Crystal, Space group, Case, expt., Functional, Remark, Result
TaMo3S8, Imm2, -, -, r2SCAN+D3(BJ), -, density of states within about 0.4 eV of the Fermi level 0.248 states/eV per atom
Ca2BiTaO6, Pmm2, -, -, rVV10, -, volume 16.8 Å³ per atom
InAl3N4, P3m1, -, -, PBE, -, volume 11.9 Å³ per atom
indium vanadate (InVO4), I41/a, -, InVO4 (Cmcm): volume = 13.53 Å³/atom (diffraction), PET-MAD-S 1.6 (machine-learned potential), -, volume 11.0 Å³ per atom
copper chromium disulfide (CuCrS2), R3m, -, "volume = 16.20 Å³/atom (4 K, diffraction)", PBEsol, -, volume 15.7 Å³ per atom
MgCd2Zn2S5, R3m, at 4 GPa, -, PBE, -, lattice constant a 3.926 Å; lattice constant c 48.74 Å; density 4.136 g/cm³; mean distance to the nearest neighbour 2.376 Å; shortest distance from S to its first shell of neighbours 2.307 Å; longest distance from S to its first shell of neighbours 2.503 Å
NaMnSiO4, Pnma, -, -, PBE+U, -, lattice constant a 10.23 Å; lattice constant b 6.209 Å; lattice constant c 5.082 Å
Sn8S2Se3Te3, Pmm2, -, -, PBE, -, lattice constant a 4.347 Å; lattice constant b 8.690 Å; lattice constant c 12.57 Å; density 5.710 g/cm³; mean distance to the nearest neighbour 2.890 Å; shortest distance from Te to its first shell of neighbours 3.036 Å
Ni6GeSi, P4/mmm, -3% biaxial strain parallel to (001), -, r2SCAN, doubtful, density of states within about 0.2 eV of the Fermi level 0.445 states/eV per atom
GaAlN2, C2/m, -, -, r2SCAN, -, calculated smallest direct gap 2.868 eV
Mg3ZnO4, Cmmm, -, -, HSE06@PBE, -, calculated smallest direct gap 5.354 eV
WMoS3Se, Cm, -, -, r2SCAN+D3(BJ), -, calculated smallest direct gap 1.750 eV
Nb2S5, Cmmm, -, -, rSCAN, -, density of states at the Fermi level 0.653 states/eV per atom
TiSiC2, P3m1, -1% biaxial strain parallel to (0001), -, PBEsol, doubtful, static permittivity 19.8
LiNbNCl, P-6m2, +0.8% biaxial strain parallel to (0001), -, optB86b-vdW, -, calculated band gap 0.00 eV
In5GaN4As2, P31m, -, -, SevenNet-0 (machine-learned potential), -, volume 19.0 Å³ per atom
K5LiF6, P-3m1, -, -, SevenNet-0 (machine-learned potential), -, elastic constant C11 27.56 GPa; elastic constant C12 42.25 GPa; elastic constant C13 22.35 GPa; elastic constant C33 57.01 GPa; elastic constant C44 18.28 GPa
LuAl3O6, R3, -, -, PBE, -, elastic constant C44 94.51 GPa; Poisson's ratio (Hill average) 0.273; longitudinal speed of sound in a polycrystal 7.351 km/s; transverse speed of sound in a polycrystal 4.105 km/s; elastic Debye temperature 635.4 K
Hf3As2S3, P-62m, -, -, PBE, -, energy of formation -1.09 eV per atom
TaNb2C3, P-3m1, +1.2% [0001] uniaxial strain, -, PBE, -, volume 11.3 Å³ per atom
NaLaZr2O6, Imm2, +3.6% shear strain between [010] and [001], -, PBE, -, energy relative to the unstrained cell 3.684 meV/atom; shear stress 2.360 GPa
SnSiGe2O8, P2/m, under +3.38% shear between [001] and [010], -, PET-MAD-S 1.6 (machine-learned potential), -, energy relative to the unstrained cell 5.039 meV/atom; shear stress 4.978 GPa
SbGaS2Te, Imm2, 3 GPa, -, WC, -, calculated band gap 0.00 eV
copper antimony diselenide (CuSbSe2), R-3m, -, -, r2SCAN+SOC, -, volume 21.4 Å³ per atom
TiVO4, Pmn21, -, -, PBEsol, -, largest spin moment on one atom 0.625 μB
KNi4Sn2, I4/mcm, -, -, PBE, -, energy of formation -0.09 eV per atom
KInSn2O6, P4/mmm, 5 GPa, -, r2SCAN, -, volume 12.6 Å³ per atom
scheelite-type sodium perrhenate, -, +3.6% biaxial strain parallel to (001), -, PBEsol, -, "energy relative to the unstrained cell 3.392 meV/atom; mean in-plane stress, positive in tension 1.182 GPa"
Ti3MoSi8, Amm2, -, -, r2SCAN, -, density 4.555 g/cm³; mean distance to the nearest neighbour 2.482 Å; lattice constant a 7.134 Å; lattice constant b 3.502 Å; lattice constant c 13.54 Å; mean distance from the Mo site to its 10 nearest neighbours 2.673 Å
SnSi3, R3m, -, -, PBE, -, calculated band gap 0.20 eV
niobium phosphide (NbP), I41md, -2% [001] uniaxial strain, -, PBEsol, -, volume 15.4 Å³ per atom
CaH12O6Br2, P321, "+1% uniaxial strain along [0001], other dimensions held", -, vdW-DF-cx, -, hole mass (harmonic mean over directions) 1.335 m_e